Computed values

Q: What does SevenNet-0 (machine-learned potential) give for RuCu9Al2 (P-3m1) (remark: without LO-TO splitting)?
A: The ω_max(Γ) is 269 cm-1.

Experimentally, SrMnO3 (Pm-3m) has a highest zone-centre phonon of 508 cm⁻¹ (polycrystal, 95.8% dense, 80 K, Raman).
Task: estimate the r²SCAN result for SrMnO3 (strontium manganite) (P6_3/mmc, no. 194) (remark: without LO-TO splitting).
Answer: ω_max(Γ) 713 cm-1

Task: estimate the PBEsol+D3(BJ) result for AlGa2As3 (P3m1, no. 156) (remark: without LO-TO splitting).
Answer: ω_max(Γ) 376 cm-1

Q: What does MACE-MPA-0 (machine-learned potential) give for SrCaHf2O6 (I-42m) (remark: without LO-TO splitting)?
A: The ω_max(Γ) is 799 cm-1.